Calculations on ordered AlP₀.₈₇₅As₀.₁₂₅ (space group Cm) (ε_biax = +2% in the (010) plane) with PBEsol yield a volume of 22.0 Å^3/atom. Calculations on In3Cu5O4 (space group Cm) (at 4.5 GPa) with r²SCAN yield a volume of 15.0 Å^3/atom. When unstrained Si3N4 (P63/m) is measured, the volume is 10.42 Å³/atom (diffraction). Calculations on β-silicon nitride (space group P6₃/m) (ε_biax = -2% in the (101̄0) plane) with PBEsol yield a volume of 10.2 Å^3/atom. With PBEsol, we obtain for lithium zirconium oxide (Li₈ZrO₆) (space group R3̄) a volume of 8.8 Å^3/atom.